Computed values

We ran DFT-r2SCAN on Y₁₀PN in P2/m (+3% biaxial strain in the (001) plane) and found that its longest Y bond length in the first coordination shell is 3.915 Å and its strain along the (001) plane normal is -1.325 %.
We ran r2SCAN+D3(BJ)-ATM on Ca5NbO6 in C2/m (remark: doubtful: a missing or small moment may come from starting with too little spin, or none) and found that its density of states within about 0.4 eV of the Fermi energy is 0.502 states/eV per atom.
When HfNb₃Ta₄Ge₄ in Amm2 is calculated with DFT-PBEsol (remark: doubtful: the cell and its end members may not have kept one structure), the ΔE_mix vs. I4/mmm HfTaGe and I4/mmm NbTaGe is -5.205 meV atom⁻¹.
We ran DFT-PBEsol on Mg₃Zn₃SnO₈ in C2/m and found that its average volume per atom is 10.5 A^3/atom.
We ran AM05 on BaCu₂GeS₄ in P3₁21 (at 2 GPa) and found that its theoretical E_gap is 1.20 eV. Measurements on BaCu2GeS4 (P3121) at ambient pressure find a band gap of 2.47 eV (powder).
When Ag₂HfSeTe₂ in Cmc2₁ is calculated with DFT-r2SCAN (remark: without LO-TO splitting), the highest optical phonon frequency at Γ is 224 cm⁻¹.
We ran DFT-PBEsol on CdIn₄P₄Se in R3m and found that its effective mass of electrons is 0.04 m_0.
When HfMo₂CN₂ in I4mm is calculated with MACE-MPA-0 (machine-learned potential), the ΔH_f is -0.74 eV per atom.
When Y₃NO₃ in R3̄m is calculated with DFT-r2SCAN, the average volume per atom is 15.7 A^3/atom.
We ran DFT (LDA) on Al5N2P2As in R3m and found that its density of states within about 0.2 eV of the Fermi energy is 0.073 states/eV per atom.
When CsKPdH₂ in R3m is calculated with DFT-PBEsol, the theoretical E_g (direct) is 2.148 eV.
When D019 titanium trialuminide is calculated with AM05, the average volume per atom is 15.5 A^3/atom.
When CuCd₂As₂O₈ in P1̄ is calculated with DFT-r2SCAN, the net magnetization is 0.08 μB/atom.
We ran DFT-HSE06 on InGaPAs in Pmc2₁ and found that its theoretical E_g (direct) is 1.355 eV.
When AgV₂Ga₄ in I4/mmm is calculated with DFT-HSE06 (remark: doubtful: the cell is unstable against strain in DFT), the elastic modulus C11 is 124.1 GPa, the elastic modulus C12 is 156.2 GPa, the elastic modulus C13 is 64.65 GPa, the elastic modulus C33 is 220.8 GPa and the elastic modulus C44 is 34.67 GPa.
When Ba₂SrSO₆ in Fm3̄m (at 1.5 GPa) is calculated with DFT-HSE06, the theoretical E_g (direct) is 5.531 eV.
We ran DFT-HSE06 on Pb₂LaNbO₆ in I4/m and found that its ΔH_f is -2.27 eV per atom.
When Cu₂In₂SO₃ in Cm is calculated with GW (G0W0@HSE06), the theoretical E_g (direct) is 2.124 eV.
We ran DFT-PBEsol on SrNbP₂O₈ in C2/m and found that its incompressibility is 67 GPa.
When Heusler Co₂FeSi (+2.25% biaxial strain in the (001) plane) is calculated with DFT-r2SCAN, the net magnetization is 1.50 μB/atom. Measurements on unstrained Co2FeSi (L2_1, Fm-3m) find a saturation moment per atom of 1.5 μB (5 K, bulk, prepared at 1000 C).
When Hf₃Zn in Pm3̄m is calculated with DFT-PBEsol, the Hill-averaged shear modulus G_H is 57.51 GPa, the polycrystalline Young's modulus (Hill) is 147.5 GPa, the elastic modulus C11 is 172.2 GPa, the elastic modulus C12 is 83.08 GPa, the elastic modulus C44 is 68.21 GPa and the Poisson's ratio ν_H in the Hill approximation is 0.282.
When NOClF4 in I4cm (at 3 GPa) is calculated with HSE06+D3, the wavenumber of the lowest-lying optical phonon at the Brillouin zone centre (negative if imaginary) is 63.02 cm⁻¹.
When Sb₂O₂Se in I4/mmm is calculated with SevenNet-0 (machine-learned potential), the average volume per atom is 17.3 A^3/atom.
We ran DFT-HSE06 on CGe₃Si₆ in Imm2 and found that its theoretical E_g (direct) is 0.481 eV and its hole effective mass m_h* harmonically averaged over directions is 0.213 m_0.